compound; space group; system; functional; mean atomic volume [Å3/atom]; measured
cadmium mercury telluride (CdHg5Te6); C2; -; DFT (LDA); 28.2; -
ordered In0.5Ga1.5O3; R3; -1.5% biaxial strain in the (0001) plane; DFT (LDA); 10.0; -
ordered Mg0.5Zn0.5GeO3; Pmc2_1; -; DFT-PBE; 9.6; -
Sb2Se3; Pnma; -2% biaxial strain in the (100) plane; DFT (LDA); 25.8; unstrained Sb2Se3 (Pnma): volume = 26.92 Å³/atom (diffraction)
ordered Sn0.5Ge0.5O2; P-42_1m; -; rigid-ion Morse (force field); 10.6; -
TiAuCu2; P4/mmm; -; MACE-MPA-0 (machine-learned potential); 14.6; -
ordered WSe0.5Te1.5; Pm; -; DFT (LDA); 23.4; -
Sn3C5Si4; P3m1; -; PET-MAD-S 1.6 (machine-learned potential); 14.7; -
lead zirconium platinum selenide (Pb3ZrPtSe7); I4mm; -; DFT-PBE; 28.8; -
WReS4; Cm; +3% biaxial strain in the (100) plane; PBE+D3(BJ); 17.8; -
lanthanum titanium gallium oxide (La2TiGaO6); P4/mmm; at 15 GPa; DFT-PBEsol; 11.0; -
Li3Zr2Ir3B; R3m; -; PET-OMAD-S (machine-learned potential); 13.7; -